When ZrS2 (P-3m1) is measured, the highest zone-centre phonon is 335 cm⁻¹ (Raman at room temperature). rVV10 predicts that 1T-zirconium disulfide (space group P3̄m1) (remark: without LO-TO splitting) has a highest phonon wavenumber at q = 0 (without LO–TO splitting) of 311 cm⁻¹.